Calculated properties

Formula & Space group & System & Theory & Remark & Result & lab value \\
\hline
monoclinic CaO$_5$SiSn & C2/c & - & r2SCAN meta-GGA & - & crystallographic density D$_x$ 4.52 g/cm3; decomposition energy (negative if stable) -3 meV/atom; atomization energy per atom 5.78 eV/atom & density 4.3 g/cm³ (malayaite) \\
cubic cobalt metal (Co) & Im-3m & - & r2SCAN meta-GGA & - & crystallographic density D$_x$ 8.94 g/cm3; decomposition energy (negative if stable) -9 meV/atom; atomization energy per atom 4.71 eV/atom; density of states at the Fermi level 0.91 per eV per atom & Co (P63/mmc): cohesive energy 439 kJ/mol, or 4.55 eV per atom (enthalpy of atomisation); Co (ε, hexagonal, P63/mmc): density 8800 kg/m³ \\
Cu2Au & P-3m1 & (01-11) surface, slab: large & r2SCAN meta-GGA & - & energy of fluorine adsorption with the regularized-restored SCAN (r²SCAN) functional -0.298 eV & - \\
Hf5BN4 & I4/m & - & r2SCAN meta-GGA & - & elongation of the equilibrium crystal shape 1.03; flatness of the equilibrium crystal shape 1; weighted surface energy of the Wulff shape 1.76 J/m^2; formation energy at a particle size of 5 nm -1.525 eV/atom; sphericity of the equilibrium crystal shape 0.83 & - \\
SrAcCrO4 & I4mm & (110) surface & the study of adsorption in HSE06 (starting from r2SCAN's structures) & - & adsorption energy E$_{ads}$ of CO calculated with the HSE06 hybrid functional -0.69 eV & - \\
CuAu-ordered InGaP2 & P-4m2 & Cu on Ga's site & the study of a defect (r2SCAN, against HSE06's band edges, with one trapped carrier's self-interaction removed) & - & E$_f$(defect) at E$_F$ = (E$_V$ + E$_C$)/2 for the most favorable chemical potentials 1.03 eV & - \\
cubic silver(I) hexafluorophosphate (AgPF$_6$) & Fm-3m & - & G0W0 from r2SCAN & - & bandgap calculated with G0W0 8.18 eV & - \\
Sr3LaAl3TaO12 & Amm2 & - & r2SCAN meta-GGA & with most of the surface rearranged & elongation of the equilibrium crystal shape 1.07; flatness of the equilibrium crystal shape 1.11; area fraction of the dominant facet family in the Wulff shape 35 %; weighted surface energy of the Wulff shape 1.30 J/m^2; formation energy at a particle size of 5 nm -3.155 eV/atom; sphericity of the equilibrium crystal shape 0.94 & - \\
Pa2SnSb3 & P-4m2 & - & r2SCAN meta-GGA & - & bulk modulus B 87 GPa & - \\
tetragonal Li$_2$S$_4$SnZn & I-4 & - & r2SCAN meta-GGA & - & net magnetic moment μ 0.0 μ_B/atom & - \\
diamond-cubic germanium & Fd-3m & - & DFT-LDA & - & bulk modulus B 72 GPa & bulk modulus 75.8 GPa (diamond cubic) \\
monoclinic dithallium tritelluride (Tl$_2$Te$_3$) & C2/c & carriers: holes & HSE06 hybrid DFT & - & smallest principal hole effective mass (HSE06) 0.26 mₑ; m$_h$* in the heaviest direction (HSE06) 0.81 mₑ; assured hole DOS mass m$_{dh}$ calculated with the HSE06 hybrid functional 0.79 mₑ; hole Fermi surface complexity factor (HSE06) 2.3; assured valence-band Fermi surface complexity factor N$_v$*K* from HSE06 2.3; min[E$_{VB1}$(k) − E$_{VB2}$(k)] for the top two valence bands near the VBM (HSE06) 0.26 eV & - \\
tetragonal Nb$_2$O$_6$SrTi$_2$ & P4/mmm & - & HSE06 hybrid DFT & - & formation enthalpy -2.7 eV/atom & - \\
orthorhombic calcium tetraborate (CaB$_4$O$_7$) & Pmn2$_1$ & - & r2SCAN meta-GGA & - & weighted surface energy of the Wulff shape 1.13 J/m^2 & - \\
NZP-type CsHf$_2$O$_{12}$P$_3$ & - & - & evGW0 & - & calculated band gap 9.0 eV & - \\
hexagonal Co$_3$GaNb$_2$ & P6$_3$/mmc & (10-11) face & r2SCAN meta-GGA & - & E$_{surf}$ 2.6 J/m^2 & - \\